DFT results

- zinc-blende gallium monophosphide: r²SCAN+D3(BJ) average volume per atom 20.3 Å³ per atom [experiment: volume = 20.24 Å³/atom (diffraction)]
- ilmenite-type zinc metatitanate: optB88-vdW average volume per atom 10.6 Å³ per atom
- Cs2SrSn2Se2S2 (C2/m): PBEsol average volume per atom 32.4 Å³ per atom
- Tl₂SiCl₆ (Fm3̄m): PBEsol average volume per atom 24.4 Å³ per atom
- RbKGaF₅ (Pmmm): r2SCAN average volume per atom 17.8 Å³ per atom
- TaWMo4 (Cmmm), -3% biaxial strain in the (010) plane: AM05 average volume per atom 15.0 Å³ per atom
- Li₂AcBSe₃S (Cm): r2SCAN average volume per atom 21.2 Å³ per atom
- ScAgOSe (P4/nmm): HSE06 average volume per atom 16.6 Å³ per atom
- CsKNa₂Te₂ (P4mm): vdW-DF2 average volume per atom 40.1 Å³ per atom
- Cd8S6SeTe (R3m), -1% uniaxial strain along [0001]: r2SCAN average volume per atom 26.8 Å³ per atom
- Mg₂Zn₃O₅ (Cm): BEEF-vdW average volume per atom 12.5 Å³ per atom
- rock-salt strontium monoxide, +0.75% axial strain in the [001] direction: PET-OMat-S (machine-learned potential) average volume per atom 17.7 Å³ per atom [experiment: unstrained SrO (Fm-3m): volume = 17.19 Å³/atom (298 K, diffraction)]
- NaCa4B3N6 (Im-3m): LDA average volume per atom 12.9 Å³ per atom
- ZnSc₂O (R3m): SevenNet-l3i5 (machine-learned potential) average volume per atom 16.0 Å³ per atom
- BiNO₂F₆ (Cmmm): HSE06+D3 average volume per atom 14.7 Å³ per atom
- InAlP2 (I-42d), +3% biaxial strain in the (001) plane: GFN1-xTB (tight binding) average volume per atom 24.4 Å³ per atom